* Ni2CuSn (space group Fm-3m), +2% uniaxial strain along [110]: HSE03 DOS near EF (about ±0.2 eV) 0.400 states/eV per atom, average electron speed at the Fermi level 8.389 10⁵ m/s, strain energy 1.220 meV/atom, axial stress under uniaxial loading (tensile positive) 1.196 GPa
* Fe3Sn (space group P63/mmc): r2SCAN volume per atom 14.2 Å³/atom; vs experiment: volume = 13.98 Å³/atom (diffraction)
* chalcopyrite AgInS2 (space group I-42d): PBEsol calculated electronic band gap 0.25 eV; vs experiment: band gap = 1.9 eV (chalcopyrite, 298 K, low-temperature form)
* Au3Li2Er (space group P4/mmm, tetragonal), at the lattice parameters of LaLi2Au3: HSE06 (remark: doubtful: the run may have ended in a false, metastable or unconverged electronic or spin state) DOS near EF (about ±0.2 eV) 0.495 states/eV per atom, DOS spin polarization near EF -49.46 %, max. atomic spin moment ms 2.348 μ_B
* Al2Ir2La (space group I4/mmm, tetragonal): SCAN DOS near EF (about ±0.2 eV) 0.507 states/eV per atom
* AgZrSc4 (space group P4/mmm, tetragonal), +0.8% isotropic strain within the (001) plane: PBEsol volume per atom 22.2 Å³/atom
* CoPt2Pd5 (space group I4/mmm), spins ferromagnetic: rSCAN magnetic moment 0.54 μ_B/atom
* Au2SrSe2 (space group C2/c, monoclinic): DD-r2SCANH calculated electronic band gap 1.18 eV
* AgPd5 (space group C2/m, monoclinic), -1% isotropic strain within the (001) plane: EAM (force field) strain energy 2.598 meV/atom, half-trace of the in-plane stress tensor (compression negative) -2.862 GPa
* AlCuNiIr (space group Pmmm, orthorhombic): optPBE-vdW calculated electronic band gap 0.00 eV
* Sn4GeS4Se6 (space group P3m1): r2SCAN (remark: doubtful: the gap is so narrow that the bands may be inverted) directionally averaged hole effective mass (harmonic mean) 0.550 m_e
* YCa2Se3 (space group P-3m1, trigonal), at the lattice parameters of Ca2YS3: r2SCAN elastic modulus C33 143.4 GPa, elastic modulus C44 82.13 GPa, Hill-averaged Poisson ratio 0.274, aggregate compressional wave velocity VP 5.813 km/s, polycrystalline transverse sound velocity 3.245 km/s, Debye temperature (elastic) 382.5 K
* BiCd2SbO6 (space group R-3, rhombohedral), at the lattice parameters of Zn2BiSbO6: PBEsol strong-absorption onset (α = 10 μm⁻¹) 2.977 eV, optical reflectance for 589 nm light 19.31 %, real part of the complex refractive index at 589 nm 2.568, imaginary refractive index (589 nm) 0.014, real part of the complex refractive index at 193 nm 2.061, imaginary refractive index (193 nm) 1.106
* CClN (space group I4mm), at 3 GPa: vdW-DF3-opt1 volume per atom 17.9 Å³/atom; vs experiment: CClN (Pmmn) at ambient pressure: volume = 21.63 Å³/atom (diffraction)
* CoPt3Hf4 (space group Pm, monoclinic): PBEsol DOS near EF (about ±0.2 eV) 0.562 states/eV per atom, shear modulus (VRH average) 51.46 GPa, VRH Young's modulus 141.3 GPa, Hill-averaged Poisson ratio 0.373, aggregate compressional wave velocity VP 3.988 km/s, polycrystalline transverse sound velocity 1.794 km/s
* AlTi2C MAX phase (space group P6_3/mmc, hexagonal), uniaxially strained by -2% along [1-100]: PBEsol DOS near EF (about ±0.2 eV) 0.347 states/eV per atom, strain energy 5.344 meV/atom, axial stress under uniaxial loading (tensile positive) -6.198 GPa
* ZnSr2H6 (space group I4/mmm, tetragonal): PET-MAD-S 1.6 (machine-learned potential) shear modulus (VRH average) 26.80 GPa, VRH Young's modulus 65.95 GPa, elastic modulus C11 85.68 GPa, elastic modulus C12 5.90 GPa, elastic modulus C13 32.07 GPa, elastic modulus C33 55.59 GPa
* In12C2P3N (space group P1, triclinic), under biaxial strain of +2.4% in the (001) plane, other dimensions fixed: HSE06 calculated electronic band gap 0.00 eV
* hafnium(IV) sulfide (space group P4_2/nmc, tetragonal): r2SCAN+rVV10 effective mass of electrons 0.47 m_e
* GaIn4P2As3 (space group Cm, monoclinic): PET-OMAD-S (machine-learned potential) (remark: without LO-TO splitting) highest Γ-point phonon frequency 333 1/cm
* dicobalt arsenide (space group I4/mmm, tetragonal): LDA (remark: doubtful) DOS near EF (about ±0.4 eV) 0.840 states/eV per atom
* Ni2Co5Fe2Si (space group P4/mmm, tetragonal): OFR2 DOS near EF (about ±0.2 eV) 1.813 states/eV per atom
* NbSn2Te3SSe2 (space group Cm): rVV10 bulk modulus B 21 GPa
* zincblende gallium mononitride, uniaxially strained by +1.6% along [110]: PBEsol directionally averaged hole effective mass (harmonic mean) 0.377 m_e, strain energy 2.449 meV/atom, axial stress under uniaxial loading (tensile positive) 4.277 GPa; vs experiment: unstrained GaN (P63mc): hole mass = 0.6 m_e (density-of-states)
* HgTlNO3Cl2 (space group P6_3/mmc, hexagonal): SG4 (remark: doubtful: it relaxed to a cell whose proportions differ from the given one's by over 8%) volume per atom 21.0 Å³/atom
* Li2IrMg (space group I4/mmm, tetragonal): r2SCAN (remark: without LO-TO splitting) highest Γ-point phonon frequency 446 1/cm
* gamma-indium(II) selenide, -2.4% isotropic strain within the (10-10) plane: HSE06+D3 a 4.037 Å, lattice constant c 25.08 Å, ρ_calc 5.553 g/cm³, avg. NN distance rNN 2.626 Å, minimum first-shell distance around Se 2.625 Å, distance from selenium to the furthest atom in its first coordination sphere 2.639 Å; vs experiment: unstrained InSe (rhombohedral, R3m): a = 4.005, c = 24.96 Å (X-ray diffraction), density = 5.59 g/cm³
* Co4PtNi (space group P-6m2): HSEsol DOS near EF (about ±0.2 eV) 0.291 states/eV per atom, DOS spin polarization near EF -15.30 %, max. atomic spin moment ms 2.221 μ_B
* USbAs (space group P4/nmm, tetragonal): PET-OMat-S (machine-learned potential) softest optical mode frequency at q = 0 (negative if unstable) 48.46 1/cm
* PuSn (space group Fm-3m): LDA (remark: not the ground state) magnetic moment 2.61 μ_B/atom
* PbNiH6 (space group R-3m, rhombohedral): SCAN (remark: doubtful: it includes the strain energy of another functional's geometry) heat of formation 0.19 eV/atom
* Al3CrZn2O8 (space group R-3m, rhombohedral): MS-B86bl (remark: doubtful: it includes the strain energy of another functional's geometry) heat of formation -2.37 eV/atom